Calculated properties

Neutral O_i in Pd5Cu4 (space group I4/mmm, No. 139) (27-atom cell) was studied in DFT-r2SCAN, where its maximum host-atom displacement equals 0.313 Å.

K2MnCl4Br2 (space group I4/mmm) was studied in HISS, where its magnetization M equals 0.33 Bohr magnetons per atom.

Within MACE-MPA-0 (machine-learned potential), neutral V_Hg (site 3 of 3) in Cd3Hg3S4Te2 (space group P3m1, No. 156) (48-atom cell, from the pure elements) is found to have a formation energy E_f of 0.64 eV.

NbMo2Al12 (space group Cm, No. 8) was studied in WC (remark: doubtful: it includes the strain energy of another functional's geometry), where its mixing enthalpy with respect to Cm MoAl4 and Cm NbAl4 equals 16.15 meV atom⁻¹.

Within MGGAC, La2Pt6Zn (space group P-3m1, No. 164) is found to have a mean density of states in a window of roughly ±0.4 eV centred on EF of 0.321 states/eV per atom.

Hg_Zn (site 2 of 5) in CaYZn10 (space group Pmmm, No. 47) (1 in 20) was studied in SevenNet-l3i5 (machine-learned potential), where its substitution energy equals 0.10 eV.

W6Mo (space group I4/mmm, No. 139) was studied in EAM (force field) (remark: without LO-TO splitting), where its highest optical phonon frequency at Γ equals 227 cm⁻¹.

Within DFT-r2SCAN, Pb_Sn in Pt9ZnSn2 (space group P4/mmm, No. 123) (1 in 8) is found to have an a of 3.986 Å, a unit-cell edge length c of 11.97 Å, a mean distance between the dopant and its 12 nearest neighbours of 2.884 Å and a volumetric strain based on volume per atom of 0.469 %.

Within OFR2, neutral Pt_Nb in NbPt5Pd2 (space group I4/mmm, No. 139) (32-atom cell) is found to have a mean density of states in a window of roughly ±0.4 eV centred on EF of 1.000 states/eV per atom.

An isolated sheet of SrO4Cl2 (space group Ccce, No. 68) (1 layer) was studied in PBEsol+D3, where its calculated Eg (direct) equals 2.534 eV.

Within DFT-PBEsol, the (11-20) surface of In2CoNiSb2 (space group R3m) (4.3 Å film) is found to have a specific surface energy of 0.90 J/m².

Ca2Rh2SnSiN2 (space group P2_1/m, No. 11) was studied in PET-OMAD-S (machine-learned potential), where its Hill shear modulus equals 34.41 GPa, its VRH-averaged elastic modulus E equals 91.85 GPa, its maximum phonon frequency at Γ (simulation cell) equals 902.9 cm⁻¹, its Hill-averaged Poisson ratio equals 0.335, its polycrystalline longitudinal sound velocity equals 4.979 km s⁻¹ and its polycrystalline shear wave velocity equals 2.481 km s⁻¹.

Within PET-OMat-S (machine-learned potential), Li substituting for Ga in Cu7GaSi2 (space group I4/mmm) (1 in 5) is found to have a substitution energy of 0.12 eV.

A (110) slab of Ti2Mo2Ru (space group I4/mmm, No. 139) (4.4 Å film) was studied in DFT-HSE06, where its calculated band gap Eg equals 0.00 eV.

Within SevenNet-l3i5 (machine-learned potential), artroeite (H2PbAlO2F3) is found to have a cell volume per atom of 11.5 Å³/atom. Experimentally, it has a volume of 11.03 Å³/atom (diffraction).

Within DFT-HSE06, S_Se (site 4 of 4) in LaSe2 (space group Pma2, No. 28) (1 in 16) is found to have a calculated largest eigenvalue gap in the neighborhood of the Fermi level of 0.790 eV and a calculated electronic gap between occupied and empty levels of 0.790 eV. Experiment gives LaSe2 (P21/c) a band gap of 1.06 eV (film, optical transmission).

Cu_Au in CaAuGa6 (space group P4/mmm, No. 123) (1 in 4) was studied in r2SCAN+SOC (remark: doubtful: it includes the strain energy of another functional's geometry), where its substitution energy equals 0.40 eV.

Within BLYP, LuPdAl (space group P31m) is found to have a mean density of states in a window of roughly ±0.4 eV centred on EF of 0.627 states/eV per atom.

Within DFT-r2SCAN, a (100) slab of TaGeSb (space group P4/nmm, No. 129) (9.3 Å film) is found to have a work function of 4.46 eV.

A (001) slab of Sr2SnS3 (space group C2/c, No. 15) (4.0 Å film) was studied in r2SCAN+rVV10, where its E_vac − E_VBM equals 3.88 eV.

Within DFT (LDA), a sheet of H3OBr (space group R3m) (3 layers) is found to have a calculated band gap Eg of 3.91 eV.

Within DFT-r2SCAN, Ru_Rh in half-Heusler ScRhTe (1 in 8) is found to have an a of 6.276 Å, a mean distance between the dopant and its 8 nearest neighbours of 2.700 Å and a volumetric strain based on volume per atom of 0.003 %.

A (110) slab of RuRhPt2Al4 (space group P4mm, No. 99) (10.9 Å film) was studied in r2SCAN+SOC, where its mean density of states in a window of roughly ±0.2 eV centred on EF equals 0.313 states/eV per atom.

Within SevenNet-0 (machine-learned potential), a neutral N vacancy (next to 4 In and 2 Sc) in ScInN2 (space group C2/c) (32-atom cell, from the pure elements) is found to have a formation energy E_f of 2.00 eV.